Fe4Co3 in I4/mmm by PBEsol → lattice constant a 2.798 Å, c 19.64 Å, density ρ 8.645 g/cc, average nearest-neighbor distance ⟨d_NN⟩ 2.423 Å, minimum first-shell distance around Co 2.421 Å, largest Co–ligand distance in the first coordination shell 2.425 Å
Hf3Si3N8 in C2, #5, -0.5% equibiaxial strain in (001) by r2SCAN → cell volume per atom 12 A^3/atom
orthorhombic MnCoSi in Pnma, +2% uniaxial strain along [010] by PBEsol → cell volume per atom 12 A^3/atom [experiment: unstrained MnCoSi (Pnma): volume = 12.34 Å³/atom (diffraction)]
α-NaFeO2 in R-3m, #166 by r2SCAN (remark: not the ground state) → cell volume per atom 11 A^3/atom [experiment: NaFeO2 (Pna21): volume = 13.60 Å³/atom (diffraction)]
GaBNP in C2/m, #12 by rev-vdW-DF2 → electron effective mass m* 0.42 m_0
Ga2AlB2P5 in R3m, #160, R3m ordering, 43% unlike pairs by HSE06 (remark: doubtful: it includes the strain energy of another functional's geometry) → energy relative to the R3m ordering with 14% unlike pairs 14.64 meV per atom
C4H8N3O4As in P1, #1, at 2 GPa by LDA (remark: doubtful) → electron effective mass m* 2.22 m_0
K3AuGe4 in Pmmn, #59 by PBEsol → calculated lowest direct bandgap 0.817 eV
Ir3Co4Pt in P4mm, #99 by MACE-MPA-0 (machine-learned potential) → polycrystalline shear modulus in the Voigt-Reuss-Hill approximation 124.4 GPa, VRH Young's modulus 323.5 GPa, single-crystal elastic constant C11 482.0 GPa, single-crystal elastic constant C12 133.7 GPa, single-crystal elastic constant C13 216.0 GPa, single-crystal elastic constant C33 344.7 GPa
CeSF in P4/nmm, #129, +1.5% equibiaxial strain in (001) by HSE06 → magnetic moment per atom 0.3 μB per atom
Ti2FeIr2PdTl2 in P-4m2, #115 by r2SCAN → lowest ω_opt(Γ) (< 0 if imaginary) 71.98 cm-1
NbMoS2Se2 in R3m, #160, at 3 GPa by r²SCAN+rVV10 → density of electronic states g(E) within roughly 0.2 eV on either side of the Fermi level 0.458 states/eV per atom